{"formula": "AuAgSn2In2", "sg": "P-6m2", "xc": "PBE", "atomic volume [Å³ per atom]": 24.1}
{"formula": "InS", "sg": "R3m", "expt.": "InS (Pnnm): volume 23.29 Å³/atom (diffraction)", "xc": "LDA", "atomic volume [Å³ per atom]": 24.6}
{"formula": "LiScAs₂O₇", "sg": "C2", "case": "+1.2% uniaxial strain along [100]", "xc": "PBEsol", "atomic volume [Å³ per atom]": 12.6}
{"formula": "Mo₂S₂TeSe", "sg": "P3m1", "case": "+1% uniaxial strain along [11-20]", "xc": "rev-vdW-DF2", "atomic volume [Å³ per atom]": 20.2}
{"formula": "tetragonal BaPbO₃", "expt.": "BaPbO3 (C2/m): volume 15.47 Å³/atom (diffraction)", "xc": "PBEsol", "atomic volume [Å³ per atom]": 15.6}
{"formula": "Zn₂SiO₄ phase II", "case": "-2% biaxial strain in the (001) plane", "expt.": "unstrained Zn2SiO4 (R-3): volume 12.52 Å³/atom (diffraction)", "xc": "PBEsol", "atomic volume [Å³ per atom]": 11.1}
{"formula": "rock-salt VC", "sg": "Fm-3m", "case": "+0.8% biaxial strain in the (001) plane", "expt.": "unstrained VC (Fm-3m): volume 9.14 Å³/atom (diffraction)", "xc": "r²SCAN", "atomic volume [Å³ per atom]": 9.0}
{"formula": "TaNb₂N₃", "sg": "Immm", "case": "at 4 GPa", "xc": "PBEsol", "atomic volume [Å³ per atom]": 10.5}
{"formula": "Al2AsSb", "sg": "Pmm2", "xc": "SevenNet-0+D3(BJ) (machine-learned potential)", "atomic volume [Å³ per atom]": 25.6}
{"formula": "BaCaZr₂O₆", "sg": "P4/mmm", "case": "at 5 GPa", "xc": "PBEsol", "atomic volume [Å³ per atom]": 13.8}
{"formula": "GaCN₂", "sg": "P6₃/mmc", "xc": "PBEsol", "atomic volume [Å³ per atom]": 10.8}
{"formula": "W₂MoN₃", "sg": "P3m1", "case": "-1% biaxial strain in the (0001) plane", "xc": "PET-MAD-S 1.6 (machine-learned potential)", "atomic volume [Å³ per atom]": 11.7}